DFT results

crystal  symmetry  system  theory  remark  top zone-centre optical mode [cm⁻¹]  experimental value
VRu2Si  Fm-3m  at 10 GPa  PBEsol  not the ground state; without LO-TO splitting  326  -
MoZrS₃Te  P3m1  -  rVV10  without LO-TO splitting  408  -
HfNiSi  P4/nmm  -  r2SCAN  without LO-TO splitting  386  -
IrBaH₆  R3̄m  -  HSE06  without LO-TO splitting  2159  -
ZnAg₂GeTe₄  I4̄  -  PET-OMat-S (machine-learned potential)  without LO-TO splitting  202  -
Al₂S₃ (aluminum sulfide)  I4₁md  -  r2SCAN  without LO-TO splitting  544  -
NbBrCl  P3m1  -  LDA  doubtful: the cells may be in different spin or electronic states, so their differences needn't come from the stated change; without LO-TO splitting  310  -
NaCl-type gallium telluride  -  [001], [110] shear strain component = +2.25%  HSE06  without LO-TO splitting  79  unstrained GaTe (monoclinic layered, C2/m): highest zone-centre phonon = 283 cm⁻¹ (single crystal, 300 K, micro-Raman)
MoCa₂O₅  C2  -  HSE06  without LO-TO splitting  855  -
Fr₅HF₄  I4/m  -  PBEsol  without LO-TO splitting  534  -
Zr₂S  P3̄m1  -  LDA  without LO-TO splitting  385  -
InNaS₂  C2  -  PET-MAD-S 1.6 (machine-learned potential)  without LO-TO splitting  303  InNaS2 (rhombohedral layered, R-3m): highest zone-centre phonon = 293 cm⁻¹ (film, 300 K, Raman)
PbMgSr₂S₄  P2/m  -  r2SCAN  without LO-TO splitting  279  -
Bi₂Mn  Pnnm  -  HSE06  not the ground state; doubtful: it relaxed to a cell whose proportions differ from the given one's by over 8%; without LO-TO splitting  171  -
YAlO3  Pnma  +2.4% uniaxial strain along [100]  r2SCAN  without LO-TO splitting  723  -
Pb₂SrRb₂Se₄  C2/m  -  HSE06  without LO-TO splitting  180  -
Pt₂TiHfCa  I4̄m2  -  PET-OMAD-S (machine-learned potential)  without LO-TO splitting  248  -
Ti₂ZrN₃  R32  -  PBEsol  without LO-TO splitting  695  -
Al₂InN₃  P3m1  -  PBEsol  without LO-TO splitting  779  -
ZnPbO₂  Pnma  external pressure of 8 GPa  HSE06  without LO-TO splitting  587  -
SnPb₄S₄Se  R3̄m  biaxially strained by +1% in the (0001) plane  PET-MAD-S 1.6 (machine-learned potential)  without LO-TO splitting  247  -
MgZr₂ScN  P4/mmm  -  LDA  without LO-TO splitting  552  -
TiAgCuFr₂S₄  C222  -  r2SCAN  without LO-TO splitting  419  -
Hg₄SSeTe₂  Amm2  -  r2SCAN  without LO-TO splitting  220  -
GaPt₂Ca₂  Immm  -  PBEsol  without LO-TO splitting  227  -
Mo₃WN₄  Pmm2  -  PBEsol  without LO-TO splitting  583  -
Ca₄NPTe  Cmcm  -  PBEsol  without LO-TO splitting  498  -
Hf2ZrS2Se4  C2/m  -  PET-OMat-S+D3(BJ) (machine-learned potential)  without LO-TO splitting  307  -
Ti₂Se  P6₃/mmc  -  rev-vdW-DF2  without LO-TO splitting  333  -
HgCd₂MgS₄  I4̄2m  -  PET-OMAD-S (machine-learned potential)  without LO-TO splitting  342  -
HfZnO₃  R3c  same cell size and shape as ZnTiO₃  PBEsol  without LO-TO splitting  832  -
Zn₃BeS₂Se₂  R3m  -  r2SCAN  without LO-TO splitting  581  -